Computed values

When KSeO2F [P21/m] is calculated with LDA (remark: doubtful: it includes the strain energy of another functional's geometry), the formation enthalpy is -1.78 eV atom⁻¹.

In the lab, Ba2MnTeO6 (Fm-3m) shows a volume of 13.82 Å³/atom (2 K, diffraction). We ran SevenNet-l3i5 (machine-learned potential) on Ba2MnTeO6 [P4/mmm] (P4/mmm order with 33% unlike pairs) and found that its average volume per atom is 14.5 Å3/atom.

We ran HSE06 on CsLiZnTe2 [I-4m2] and found that its calculated band-gap energy is 2.53 eV.

When MgCd2Zn3Te6 [P3m1] is calculated with SevenNet-l3i5 (machine-learned potential), the arithmetic mean of the Voigt and Reuss shear moduli is 14.29 GPa, the Hill-averaged Young's modulus is 38.05 GPa, the c11 is 56.00 GPa, the c12 is 30.13 GPa, the c13 is 23.79 GPa and the c33 is 71.83 GPa.

When Y2Ni2Al [Immm] is calculated with r²SCAN, the lattice parameter a is 4.158 Å, the b lattice parameter is 5.383 Å, the c is 8.345 Å, the ρ_calc is 5.729 g/cm^3 and the mean nearest-neighbour (NN) spacing is 2.658 Å.

We ran M08-HX on Mg2SbAs3 [Cmc21] (at 0.5 GPa) and found that its calculated smallest valence-to-conduction band gap at the same k-point is 3.566 eV.

We ran HSE06 on ZrNbSi2P2 [P4mm] and found that its calculated band-gap energy is 0.00 eV.

When OsInO4 [P21/c] is calculated with MACE-MPA-0 (machine-learned potential), the arithmetic mean of the Voigt and Reuss shear moduli is 66.24 GPa, the Hill-averaged Young's modulus is 175.9 GPa, the isotropic Poisson ratio (VRH) is 0.328, the aggregate compressional wave velocity V_P is 5.546 km/s, the polycrystalline transverse sound velocity is 2.809 km/s and the Debye temperature derived from elastic moduli is 407.6 K.

When InGa5Te3Se3 [Cm] (at 1 GPa) is calculated with HSE06+D3(BJ), the calculated band-gap energy is 1.59 eV.

When La2Pt2Pd4B [I4/mmm] (-1% biaxial strain in the (001) plane) is calculated with r²SCAN, the density of states N(E) averaged over approximately E_F ± 0.2 eV is 0.394 states/eV per atom, the E_strained − E_unstrained is 1.967 meV atom⁻¹ and the mean biaxial stress (tension positive) is -1.948 GPa.

Measurements on C2H3N (Cmc21) at ambient pressure find a volume of 10.74 Å³/atom (206 K, diffraction). We ran r2SCAN+D3(BJ) on β-acetonitrile (ethanenitrile) (at 2 GPa) and found that its average volume per atom is 8.4 Å3/atom.

When Mg3MnO4 [Pmmm] is calculated with PBEsol, the formation enthalpy is -2.42 eV atom⁻¹.

When ZrCoGe [Pnma] (+1% biaxial strain in the (001) plane) is calculated with r²SCAN, the distance from zirconium to the furthest atom in its first coordination sphere is 3.490 Å and the lattice strain perpendicular to the (001) planes is -0.866 %.

When TaFeGa5 [P4/mmm] is calculated with PBEsol, the formation enthalpy is -0.16 eV atom⁻¹.

We ran LAK on CsS3F [R3m] and found that its average volume per atom is 35.7 Å3/atom.

We ran WC on NiPt6In [P4/mmm] (+2% biaxial strain in the (100) plane) and found that its density of states N(E) averaged over approximately E_F ± 0.2 eV is 1.336 states/eV per atom.

We ran r²SCAN on pyrochlore Lu2V2O7 (at 6 GPa) (remark: doubtful: the average over energy may be far from the value at the Fermi level itself, and can even change the other way) and found that its density of states N(E) averaged over approximately E_F ± 0.4 eV is 0.225 states/eV per atom.

We ran r²SCAN on BaSrZr2As4O16 [C2/m] (+1.2% shear strain between [010] and [001]) (remark: doubtful) and found that its directionally averaged hole effective mass (harmonic mean) is 4.138 m₀.

We ran r²SCAN on Pt5Ni4 [C2/m] (remark: doubtful) and found that its average volume per atom is 13.5 Å3/atom.

We ran r²SCAN on Nb5Ag [Cmmm] (+1.6% uniaxial strain along [001], other dimensions held) and found that its mean nearest-neighbour (NN) spacing is 2.812 Å, its d_min(Ag–first shell) is 2.902 Å and its distance from silver to the furthest atom in its first coordination sphere is 3.425 Å.

When Mg2Cd2ZnS5 [P1] (P1 order with 50% unlike pairs) is calculated with PBEsol, the formation enthalpy is -0.97 eV atom⁻¹.

We ran PET-OMat-S (machine-learned potential) on BaPdBN [P4/nmm] and found that its compression modulus is 93 GPa.

When Al3SbAs2 [P-3m1] (P-3m1 order with 17% unlike pairs) is calculated with TPSS (remark: doubtful: it includes the strain energy of another functional's geometry), the formation enthalpy is -0.14 eV atom⁻¹.

We ran DD-RSH-CAM on CsICl6 [R-3] (-4.5% biaxial strain in the (0001) plane) and found that its calculated smallest valence-to-conduction band gap at the same k-point is 4.381 eV and its median optical transition energy E_med is 6.863 eV.